When cubic chromium mononitride is calculated with PBE (remark: not the ground state; without LO-TO splitting), the top zone-centre optical mode is 224 cm-1. When CrN (Fm-3m) is measured, the highest zone-centre phonon is 403 cm⁻¹ (film, 300 K, far-infrared ellipsometry). We ran PBEsol on Cu2GaAlO4 (space group P-3m1, #164) (remark: without LO-TO splitting) and found that its top zone-centre optical mode is 775 cm-1. We ran GFN1-xTB (tight binding) on zinc-blende silicon carbide (uniaxial ε_[001] = +2%, ε_⊥ = 0) (remark: without LO-TO splitting) and found that its top zone-centre optical mode is 667 cm-1. Experimentally, unstrained SiC (3C (zinc blende), F-43m) has a highest zone-centre phonon of 797.5 cm⁻¹ (292 K, FTIR reflectance). When CoCu (space group Cmmm, #65) is calculated with PET-OMat-S (machine-learned potential) (remark: without LO-TO splitting), the top zone-centre optical mode is 267 cm-1. We ran PBE+D3(BJ) on TiSnS4 (space group P-3m1, #164) ((0001) plane strained biaxially by -1.2%) (remark: without LO-TO splitting) and found that its top zone-centre optical mode is 381 cm-1. We ran PBEsol on CdInAlO4 (space group R3m, #160) (-1.5% [0001] uniaxial strain) (remark: without LO-TO splitting) and found that its top zone-centre optical mode is 692 cm-1. We ran PBE+D3 on a sheet of GeSe2 (+3.2% biaxial strain in its plane) (remark: without LO-TO splitting) and found that its top zone-centre optical mode is 278 cm-1. We ran vdW-DF-cx on CsCl-type ZrRu (remark: without LO-TO splitting) and found that its top zone-centre optical mode is 193 cm-1. When B2 PdAl (space group Pm-3m) (+1% biaxial strain in the (110) plane) is calculated with MACE-MPA-0 (machine-learned potential) (remark: without LO-TO splitting), the top zone-centre optical mode is 214 cm-1. We ran CHGNet 0.3.0 (machine-learned potential) on Mg2GeCo3O6 (space group P3m1, #156) (remark: without LO-TO splitting) and found that its top zone-centre optical mode is 551 cm-1. When NiCuAl (space group P3m1) is calculated with EAM (force field) (remark: doubtful: it relaxed to a cell whose proportions differ from the given one's by over 8%; without LO-TO splitting), the top zone-centre optical mode is 250 cm-1. We ran PET-MAD-S 1.6 (machine-learned potential) on ordered AlAs0.5Sb0.5 (space group R3m, #160) (remark: without LO-TO splitting) and found that its top zone-centre optical mode is 351 cm-1. When rutile GeO2 (space group P42/mnm) (at 9 GPa) is calculated with vdW-DF-cx (remark: without LO-TO splitting), the top zone-centre optical mode is 856 cm-1. When GeO2 (rutile-type, P42/mnm) at ambient pressure is measured, the highest zone-centre phonon is 873 cm⁻¹ (300 K, micro-Raman spectroscopy). We ran LDA on ordered Zr0.5Ti0.5O2 (space group I-4m2, #119) ((001) plane strained biaxially by +2%) (remark: without LO-TO splitting) and found that its top zone-centre optical mode is 637 cm-1. Experimentally, unstrained Zr0.5Ti0.5O2 (zirconium titanate, Zr/Ti disordered, Pbcn) has a highest zone-centre phonon of 790 cm⁻¹ (powder, Raman spectroscopy). We ran PBEsol on CsCl-type YZn ((111) plane strained biaxially by -2%) (remark: without LO-TO splitting) and found that its top zone-centre optical mode is 162 cm-1. We ran optB88-vdW on SrCd2As2 (space group P-3m1, #164) (+2% [1-100] uniaxial strain) (remark: doubtful: the differences between the cells may be largely numerical noise or rounding; without LO-TO splitting) and found that its top zone-centre optical mode is 167 cm-1. We ran PBE on YGaN2 (space group P-4m2, #115) (lattice parameters set to InGaN2 values) (remark: without LO-TO splitting) and found that its top zone-centre optical mode is 647 cm-1. When Hf3NbO8 (space group Amm2, #38) is calculated with SevenNet-0 (machine-learned potential) (remark: without LO-TO splitting), the top zone-centre optical mode is 622 cm-1. When ordered CdTe0.5Se0.5 (space group P-4m2, #115) ((001) plane strained biaxially by -4.5%) is calculated with PBEsol+D3(BJ) (remark: without LO-TO splitting), the top zone-centre optical mode is 194 cm-1. When Bi2Te2S (space group R-3m, #166) is calculated with PET-OMAD-S+D3(BJ) (machine-learned potential) (remark: without LO-TO splitting), the top zone-centre optical mode is 205 cm-1. We ran MACE-MPA-0 (machine-learned potential) on AuTlTe2 (space group I-4m2, #119) (-2.25% biaxial strain in (001), no Poisson relaxation) (remark: without LO-TO splitting) and found that its top zone-centre optical mode is 118 cm-1. We ran LDA on rhombohedral germanium monotelluride (at p = 6 GPa) (remark: without LO-TO splitting) and found that its top zone-centre optical mode is 107 cm-1. In experiments on GeTe (R3m) at ambient pressure, the highest zone-centre phonon is 123 cm⁻¹ (Raman). We ran PBE+D3 on MgHgZnTe3 (space group P3m1, #156) ((0001) plane strained biaxially by -4.5%) (remark: without LO-TO splitting) and found that its top zone-centre optical mode is 289 cm-1. We ran PET-MAD-S 1.6 (machine-learned potential) on Tl2TeCl6 (space group Fm-3m) (-1% uniaxial strain along [001]) (remark: without LO-TO splitting) and found that its top zone-centre optical mode is 303 cm-1.